First-principles data

1. Mo2SnC (space group #160): BLYP density of states within about 0.2 eV of the Fermi level 0.702 states/eV per atom, mean Fermi velocity 3.967 10⁵ m/s
2. Sn2PtS3Se3 (space group #156), at 3 gigapascals: HSE06+D3 calculated band gap 0.70 eV
3. C10H14O4Pt (space group P-1), -1% biaxial strain in the (001) plane: r2SCAN+rVV10 lattice constant a 5.644 Å, lattice constant b 6.713 Å, lattice constant c 7.916 Å, density 2.537 g/cm³, mean distance to the nearest neighbour 1.173 Å, shortest distance from Pt to its first shell of neighbours 1.982 Å [experiment: C10H14O4Pt (P-1): a = 5.724, b = 7.075, c = 7.942 Å (single crystal, 200 K, single-crystal X-ray diffraction, on the paper's own axes)]
4. Ti2MoS4Se2 (space group #8): r2SCAN+D3(BJ) formation energy -1.19 eV/atom
5. TiCuB (space group #166): PET-OMat-S (machine-learned potential) volume 11.7 Å³/atom
6. GaS (space group R-3m), +1.2% uniaxial strain along [11-20]: r2SCAN hole mass (harmonic mean over directions) 0.495 m_e
7. RbYO2 (space group #166), shear strain of +1.12% between the [11-20] and [1-100] directions: PBEsol calculated band gap 3.54 eV
8. Sn2Cd3Se3Te2 (space group R-3m): PBEsol calculated band gap 0.00 eV
9. Ti3Au (space group Pm-3m), on the lattice of Ti3Cu: r2SCAN mean distance to the nearest neighbour 2.802 Å, mean distance from the Au site to its 12 nearest neighbours 2.802 Å
10. CaPdGa (space group P21/c): PBEsol volume 20.1 Å³/atom
11. 4H-ZnS (space group #186), shear strain of +3.6% between the [0001] and [1-100] directions: vdW-DF2 electron effective mass 0.14 m_e [experiment: unstrained ZnS (phase not stated): electron mass 0.27 m_e]
12. Ba5AuZn4 (space group #123): PBEsol formation energy -0.23 eV/atom